First-principles data

According to DFT (LDA), monoclinic C$_{2}$H$_{9}$N$_{4}$O$_{4}$As (space group Cc) (at a pressure of 1.5 GPa) has a calculated smallest direct gap of 4.713 eV.
According to PET-OMAD-S (machine-learned potential), tetragonal Sn$_{2}$Cu$_{3}$Sb (space group P4/mmm) has a volume of 18.1 Å³/atom.
According to CAM-B3LYP, Cs2TlI3 (space group Immm) has a calculated smallest direct gap of 6.909 eV.
According to DFT (r2SCAN), tetragonal Pb$_{5}$Sn$_{3}$O$_{8}$ (space group I4mm) (remark: doubtful) has an onset of strong absorption (10 per μm) of 3.010 eV.
At the revTPSS level, tetragonal Np (space group P4/nmm) (+2% (001) biaxial strain) shows a density of states within about 0.2 eV of the Fermi level of 2.403 states/eV per atom and a mean Fermi velocity of 1.911 10⁵ m/s.
At the DFT (r2SCAN) level, CrB-type ZrSi (+1.5% uniaxial strain parallel to [100]) shows a lattice constant a of 3.830 Å, a lattice constant b of 9.930 Å, a lattice constant c of 3.732 Å, a density of 5.583 g/cm³, a mean distance to the nearest neighbour of 2.590 Å and a shortest distance from Si to its first shell of neighbours of 2.433 Å. Measurements on ZrSi (Cmcm) find a = 3.752, b = 9.9, c = 3.749 Å (powder, Debye-Scherrer X-ray diffraction, on the paper's own axes). Measurements on unstrained ZrSi (phase not stated) find a density of 5.65 g/cm³ (X-ray).
According to SevenNet-0 (machine-learned potential), orthorhombic SnGa$_{3}$Ag$_{2}$Zr$_{2}$ (space group Fmmm) (remark: doubtful: it relaxed to a cell whose proportions differ from the given one's by over 8%) has a bulk modulus of 92 GPa.
According to HSEsol, monoclinic InB$_{3}$NP$_{3}$ (space group Pm) has a density of states within about 0.2 eV of the Fermi level of 0.135 states/eV per atom.